Simulation summary

r2SCAN+SOC run on MoSi2-type Ti₂Pd finished: average volume per atom = 16 Å³ per atom; vs experimental value: volume = 16.00 Å³/atom (diffraction)
GFN1-xTB (tight binding) run on GaAl₄SbAs₄ in Imm2, under an applied pressure of 6 GPa finished: average volume per atom = 21 Å³ per atom
r2SCAN-L run on Ti4TaWAl6 in C2/m finished: average volume per atom = 16 Å³ per atom
PET-MAD-S 1.6 (machine-learned potential) run on CsK₂BiF₆ in R3 finished: average volume per atom = 22 Å³ per atom
LAK run on NaYSSe in R3m finished: average volume per atom = 24 Å³ per atom
DFT-PBEsol run on YZr₃Co₆Al₂ in R3m finished: average volume per atom = 14 Å³ per atom
mBEEF run on rhombohedral aluminum carbide finished: average volume per atom = 11 Å³ per atom; vs experimental value: volume = 11.42 Å³/atom (diffraction)
MACE-MPA-0 (machine-learned potential) run on Zr₂Au₂GaAl in P6̄m2 finished: average volume per atom = 18 Å³ per atom
PET-MAD-S 1.6 (machine-learned potential) run on Sn3Zn2SeSTe3 in Cm finished: average volume per atom = 31 Å³ per atom
TM run on BeLi₂Cl₄ in I4̄2m finished: average volume per atom = 21 Å³ per atom
PET-MAD-S 1.6 (machine-learned potential) run on Nb₃Mo₂Pd in P4/mmm finished: average volume per atom = 17 Å³ per atom
DFT-HSE06 run on Ba4N2HI in R-3m finished: average volume per atom = 28 Å³ per atom